Simulation summary

compound, space group, method, remark, net magnetic moment [μB/atom], experimental value
Sc2Zr4Be6Si3B3, P-62m, r²SCAN, -, 0.00, -
Ti₇Si, #229, r²SCAN, the magnetic order is undecided, 0.91, -
MgCN2, I-42d, r²SCAN, -, 0.00, -
PtRuO4, I41md, LAK, -, 0.00, -
BaTi2O4, Amm2, r²SCAN+U, -, 0.00, -
FeCo₃F₁₂, #2, r²SCAN+U, the magnetic order is undecided, 0.02, -
CuFeO₂ (copper(I) ferrite), #141, r²SCAN+U, -, 0.00, "CuFeO2 (delafossite, rhombohedral, R-3m): saturation moment per atom 1.25 μB (powder, in a saturating field, 8 K, pulsed-field magnetization)"
TaCuF₈, #11, r²SCAN+rVV10, -, 0.00, -
MoAl4C3, P3m1, r²SCAN, -, 0.00, -
VCu₃O₆, #2, HSE06, -, 0.00, -
WAlLa₂N₅, #107, r²SCAN, -, 0.00, -
Mg₃LaAs₃, #58, r²SCAN+rVV10, -, 0.00, -
NiBSb2, Cmcm, r²SCAN+rVV10, -, 0.00, -
Sc₄Se₅, #87, r²SCAN+rVV10, -, 0.00, -
TaAl₂ZnS₆, #26, r²SCAN+rVV10, -, 0.00, -
Zn2InPTe2, Imm2, r²SCAN+rVV10, -, 0.00, -